First-principles data

VTa3O10 (P1, no. 1); r²SCAN; formation energy: -2.91 eV per atom
MgCaPO4F (C2/c, no. 15), [100]–[010] shear strain: +1.12%; vdW-DF-cx; calculated band gap: 5.87 eV
SnNi5 (Cmmm, no. 65); N12; density of states within about 0.4 eV of the Fermi level: 1.405 states/eV per atom; largest spin moment on one atom: 0.011 μB
Ti6Mo2Cu3Ni (I4mm); LDA (remark: doubtful: it includes the strain energy of another functional's geometry); energy of mixing from Ti3MoCu2 and Ti3MoNi2 in the P4/mmm structure: 2.670 meV/atom
ordered In0.4Ga0.6As0.4Sb0.6 (R3m, no. 160), +1% equibiaxial strain in (10-10); PBEsol; energy relative to the unstrained cell: 1.630 meV/atom; mean in-plane stress, positive in tension: 0.962 GPa
CuBS2 (I-42d), -0.5% uniaxial strain along [110]; PBEsol; energy relative to the unstrained cell: 0.209 meV/atom; uniaxial stress, positive in tension: -0.977 GPa
V2LuErO8 (I-4, no. 82); PET-OMat-S (machine-learned potential); shear modulus (Hill average): 60.12 GPa; Young's modulus (Hill average): 158.9 GPa; elastic constant C11: 258.1 GPa; elastic constant C12: 116.0 GPa; elastic constant C13: 97.95 GPa; elastic constant C33: 209.7 GPa
ordered Sr0.5Ca0.5N2 (C2, no. 5), uniaxial strain ε = +1% along [010]; MACE-MPA-0 (machine-learned potential); volume: 15.4 Å³ per atom
ordered Al0.5Ga1.5Se3 (P1, no. 1); HSE06; lowest optical phonon at the zone centre (negative if imaginary): 51.79 cm⁻¹
In5GaAs6 (P31m); PET-MAD-S 1.6 (machine-learned potential); shear modulus (Hill average): 27.97 GPa; Young's modulus (Hill average): 72.07 GPa; elastic constant C11: 96.33 GPa; elastic constant C12: 41.59 GPa; elastic constant C13: 29.63 GPa; elastic constant C33: 116.4 GPa
Ga2InN2As (P3m1, no. 156); r2SCAN+SOC; density of states within about 0.2 eV of the Fermi level: 0.078 states/eV per atom
W (P6/mmm, no. 191); PBEsol; volume: 16.1 Å³ per atom [measured: W (Im-3m): volume 15.85 Å³/atom (diffraction)]